Computed values

Task: estimate the DD-r2SCANH with spin-orbit coupling result for Sr2ZnTeO6 (space group I4/m).
Answer: computed band gap E_g 4.8 eV
In experiments on Sr2ZnTeO6 (C2/m), the band gap is 4.14 eV (powder, 298 K, diffuse reflectance).

Task: estimate the r2SCAN meta-GGA result for Rh2SiP (space group P21/m).
Answer: crystallographic density D_x 7.93 g cm⁻³, cohesive energy E_c 5.54 eV/atom and D(E_F) 0.15 per eV per atom